Computed values

| formula | symmetry | case | theory | remark | result | experiment |
|---|---|---|---|---|---|---|
| orthorhombic hafnium nickel oxide Hf₃NiO | Cmcm | - | DFT-r2SCAN | - | magnetic moment per atom 0.0 μB/atom | - |
| orthorhombic Ca₂In intermetallic | Pnma | - | r2SCAN+rVV10 | - | compression modulus 31 GPa | - |
| Cu16Zn7FeSn8S32 | I-4 | - | DFT-r2SCAN | - | compression modulus 77 GPa | - |
| AgInS2 | Pna21 | interstitial N | the study of a defect in DD-RSH-CAM (in r2SCAN's lattice) | - | donor level below the CBM (DD-RSH-CAM) 1.48 eV; DD-RSH-CAM energy separation between the deepest defect level and the nearer of the VBM and CBM 0.74 eV | - |
| BaNi4O8 | R-3m | - | r2SCAN+U | - | maximum local moment m_max 1.67 μB; magnetisation μ0M 0.00 T; energy of the lowest non-ferromagnetic order relative to the ferromagnetic state -2 meV per magnetic atom | - |
| tetragonal hafnium gold antimonide Hf₂AuSb₃ | P4̄m2 | - | DFT-r2SCAN | - | formation energy per atom -0.5 eV atom⁻¹ | - |
| CaNbO4 | P21/c | (10-2) surface | DFT-r2SCAN | - | γ_surf 0.7 J/m2 | - |
| hexagonal GdMgPd intermetallic | P6̄2m | - | DFT-r2SCAN | - | atomic volume 22 Å³/atom | volume 21.88 Å³/atom (diffraction) |
| hexagonal titanium aluminum carbide Ti₄AlC₃ | P6₃/mmc | He interstitial defect | DFT-r2SCAN | - | Eb of one added He atom -2.44 eV; change in cell volume induced by one extra helium atom 5.3 Å3; net cell magnetic moment change ΔM for one added He atom 0.00 μB | - |
| rhombohedral Sr₂₄Ca₇GeO₃₂ | R3m | - | DFT-r2SCAN | - | magnetic moment per atom 0.0 μB/atom | - |
| monoclinic lead tin niobium telluride Pb₇Sn₈NbTe₁₆ | Cm | (111̄) face | DFT-r2SCAN | - | γ_surf 0.3 J/m2 | - |
| triclinic Pm₁₅SbSe₈O₄₈ | P1 | - | DFT-r2SCAN | - | formation energy per atom -2.4 eV atom⁻¹ | - |
| hexagonal Ti₃₅Nb intermetallic | P6̄m2 | - | DFT-r2SCAN | - | formation energy per atom 0.0 eV atom⁻¹ | - |
| Nd4N2S3 | C2/m | - | DFT-r2SCAN | 4f moments left out | magnetic moment per atom 0.0 μB/atom | - |
| rhombohedral vanadium molybdenum oxide V₂Mo₂O₁₁ | R3̄m | - | r2SCAN+rVV10 | - | area-normalized exfoliation energy 38.0 meV/Å² | - |
| Zn35VO36 | P3m1 | - | DFT-r2SCAN | - | atomic volume 12 Å³/atom | - |
| Sc6FeTe2 | P-62m | - | DFT-r2SCAN | - | formation energy per atom -0.7 eV atom⁻¹ | - |
| tetragonal Pd₃Cd intermetallic | I4/mmm | (213) face | DFT-r2SCAN | - | workfunction 4.6 eV | - |
| anatase TiO2 | I41/amd | - | r2SCAN+U+rVV10 | - | modulus of rigidity 63 GPa; Young's modulus 170 GPa | TiO2 (phase not stated): Young's modulus 282 GPa (ceramic, 298 K, extrapolated to zero porosity); TiO2 (tetragonal): shear modulus 113 GPa (293 K, polycrystal average from single-crystal data) |
| pyrochlore In₂Ir₂O₇ | - | double counting: following, kelvin: 600 | r2SCAN+DMFT at 600 K | - | magnetic-ion contribution to the states at the poorer edge of the DMFT gap (0 if there is no gap or a wide band sets it) 0.00 % | - |
| Ho3CrO6 | R-3 | - | r2SCAN+U | - | formation energy per atom -3.6 eV atom⁻¹ | - |
| Ga7BN8 | Cm | - | DFT-r2SCAN | - | ρ 5.98 g cm⁻³; energy above the lowest-energy combination of other phases 136 meV/atom; cohesive energy per atom 4.63 eV atom⁻¹ | - |
| WC-type HfS | - | - | a learned potential, on slabs that it relaxed and DFT didn't | - | Wulff-averaged surface energy from slabs optimized by a machine learning interatomic potential without DFT relaxation 1.996 J/m2; Wulff area fraction of the main facet family from slabs relaxed with a machine-learning potential but not with DFT 35 %; flatness of the Wulff construction from slabs optimized with a machine-learned interatomic potential and not with DFT 1.03; equilibrium crystal shape (ECS) elongation from MLFF-relaxed slabs without DFT relaxation 1; sphericity of the equilibrium crystal shape from slabs relaxed with a machine-learning potential rather than DFT 0.96 | - |
| orthorhombic calcium hafnium oxide Ca₂HfO₄ | Pbca | - | r2SCAN+rVV10 | - | theoretical energy gap 4.9 eV | - |
| rhombohedral CdIn₄As₄S | R3m | - | DFT-HSE06 | - | theoretical Eg (direct) 0.42 eV; bandgap calculated with spin–orbit coupling (SOC) 0.29 eV | - |
| LaY2Pt9 | R-3m | - | DFT-r2SCAN | - | atomic volume 19 Å³/atom | - |
| monoclinic Ga₈V₇SbO₂₄ | C2/m | - | r2SCAN+U | - | ρ 5.58 g cm⁻³; energy above the lowest-energy combination of other phases 86 meV/atom; density of states at the Fermi level 0.07 per eV per atom | - |
| tetragonal Li₄CaMg₈ intermetallic | I4/mmm | - | r2SCAN+rVV10 | - | modulus of rigidity 16 GPa; Young's modulus 40 GPa | - |
| β-K2SO4-type Ba₂SiO₄ | - | - | DFT-r2SCAN | - | formation energy per atom -3.3 eV atom⁻¹ | formation enthalpy -2287.8 kJ/mol (298 K) |
| hexagonal potassium copper telluride KCuTe | P6₃/mmc | - | an optimally tuned hybrid with spin-orbit coupling | - | theoretical energy gap 2.2 eV | - |
| triclinic potassium silver titanium fluoride K₂₄Ag₇TiF₄₈ | P1̄ | - | DFT-r2SCAN | the magnetic order is undecided | maximum local moment m_max 0.96 μB; magnetisation μ0M 0.08 T; energy of the lowest non-ferromagnetic order relative to the ferromagnetic state -1 meV per magnetic atom | - |
| triclinic yttrium tantalum oxide Y₇Ta₃O₁₈ | P1̄ | - | DFT-HSE06 | - | theoretical energy gap 4.5 eV | - |